{"compound": "Ga2MgSiO6", "space_group": "P-6m2", "method": "r²SCAN+D3(BJ)", "ρ [g/cc]": 4.835, "average nearest-neighbour interatomic distance [Å]": 1.812, "cell length a [Å]": 3.150, "c [Å]": 11.50, "⟨d_NN⟩ (Mg site, 3-fold coordination) [Å]": 1.819}
{"compound": "Hf2FeSi", "space_group": "Amm2", "method": "r²SCAN", "remark": "doubtful: the cells may be in different spin or electronic states, so their differences needn't come from the stated change", "ρ [g/cc]": 11.05}
{"compound": "FrCs3H4O4", "space_group": "P1", "system": "P1 order with 40% unlike pairs", "method": "HSE06", "ρ [g/cc]": 4.827, "average nearest-neighbour interatomic distance [Å]": 1.657, "cell length a [Å]": 7.758, "unit cell dimension b [Å]": 7.757, "c [Å]": 8.861}
{"compound": "PtBaSi", "space_group": "P2_13", "method": "r²SCAN", "ρ [g/cc]": 8.045, "average nearest-neighbour interatomic distance [Å]": 2.633, "cell length a [Å]": 6.677, "⟨d_NN⟩ (Pt site, 3-fold coordination) [Å]": 2.393, "experimental value": "a = 6.639 Å (powder X-ray diffraction)"}
{"compound": "TiC", "space_group": "P-6m2", "method": "r²SCAN", "ρ [g/cc]": 4.607, "average nearest-neighbour interatomic distance [Å]": 2.213, "cell length a [Å]": 3.043, "c [Å]": 2.691, "⟨d_NN⟩ (Ti site, 6-fold coordination) [Å]": 2.213, "experimental value": "TiC (Fm-3m): density 4.92 g/cm³ (298 K)"}
{"compound": "Al6Rh2IrCo2Ru", "space_group": "Fmm2", "method": "r²SCAN", "ρ [g/cc]": 8.537, "average nearest-neighbour interatomic distance [Å]": 2.510, "cell length a [Å]": 5.870, "unit cell dimension b [Å]": 11.74, "c [Å]": 17.59}
{"compound": "NiPd2Ge4", "space_group": "R-3m", "method": "r²SCAN", "ρ [g/cc]": 8.132, "average nearest-neighbour interatomic distance [Å]": 2.482, "cell length a [Å]": 3.858, "c [Å]": 26.71, "d_avg (Ge site to first-shell neighbours) [Å]": 2.594}
{"compound": "IrSeSO8", "space_group": "Cm", "method": "rev-vdW-DF2", "ρ [g/cc]": 4.716, "average nearest-neighbour interatomic distance [Å]": 1.633, "cell length a [Å]": 9.527, "unit cell dimension b [Å]": 6.834, "c [Å]": 4.757, "lattice parameter β (conventional cell) [deg]": 101.3}